In experiments on SrO (Fm-3m), the volume is 17.18 Å³/atom (diffraction). PBEsol predicts that B1 strontium monoxide has a mean atomic volume of 16.8 A^3/atom.
PET-OMAD-S (machine-learned potential) predicts that AlBAs$_2$ (R3m) (-2.25% biaxial strain in the (0001) plane) has a mean atomic volume of 17.5 A^3/atom.
PBEsol gives TiAgGa$_2$ (P-6m2) a mean atomic volume of 16.0 A^3/atom.
In experiments on AuIn2 (Fm-3m), the volume is 22.91 Å³/atom (diffraction). PBEsol gives fluorite-type AuIn$_2$ a mean atomic volume of 23.3 A^3/atom.
In experiments on VPd2 (Immm), the volume is 14.18 Å³/atom (diffraction). PET-OMAD-S (machine-learned potential) gives VPd$_2$ (Immm) a mean atomic volume of 13.8 A^3/atom.
rev-vdW-DF2 gives Ge$_5$Si (P3m1) (+2.25% biaxial strain in the (11-20) plane) a mean atomic volume of 24.3 A^3/atom.
In experiments on Ru (P63/mmc) at ambient pressure, the volume is 13.55 Å³/atom (diffraction). PBEsol gives hcp Ru (P63/mmc) (at 3 GPa) a mean atomic volume of 13.2 A^3/atom.
PBEsol predicts that ZrTi$_2$C$_3$ (Immm) has a mean atomic volume of 10.9 A^3/atom.